First-principles data

Crystal	Symmetry	Case	Method	Volume per atom [Å³ per atom]	expt.
CN₃Nb₂Ta₂	P3m1	biaxially strained by +1% in the (0001) plane	PET-OMat-S (machine-learned potential)	11.1	-
rutile tungsten(IV) oxide	-	-	LDA	10.7	WO2 (P21/c): volume 11.09 Å³/atom (diffraction)
Hg₂La	P6/mmm	biaxially strained by -3% in the (0001) plane	r²SCAN	26.2	unstrained Hg2La (P6/mmm): volume 25.83 Å³/atom (diffraction)
Ag₂Cl₆Sn	Fm3̄m	-	PBEsol	23.7	-